Compound	Space group	System	Method	Remark	Result	experiment
Ti₂GeO₆	C2	-	GGA-PBE	-	static permittivity 7.3	-
SiO2	Pna21	(010) surface, 7.1 Å film	HSE06@PBE	-	ionization energy 9.36 eV	SiO2 (amorphous): ionisation energy 9.4 eV
ordered ScAs₀.₇₅P₀.₂₅	Pm3̄m	-	PET-OMat-S (machine-learned potential)	-	energy of formation -1.39 eV/atom	-
FeNiB₂(010) surface	P2₁/m	thickness t = 6.0 Å	GGA-PBEsol	-	work function 5.35 eV	-
tin(II) oxide	Pmn2₁	two-dimensional crystal, 2-layer-thick film	r²SCAN	-	calculated band gap 2.42 eV	SnO (P4/nmm): optical gap 4.2 eV (nanostructure, 1 layer, electron energy-loss onset)
Sr₂ZrTiO₆(100) surface	I4/m	thickness t = 5.7 Å	r²SCAN	-	calculated band gap 4.05 eV	-
Al₂GeSiO₇(010) surface	Cm	thickness t = 3.9 Å	GGA-PBEsol	-	surface energy 2.20 J/m2	-
Heusler TiAlRu₂(110) surface	-	thickness t = 8.5 Å	r²SCAN	doubtful: it includes the strain energy of another functional's geometry	surface energy 2.49 J/m2	-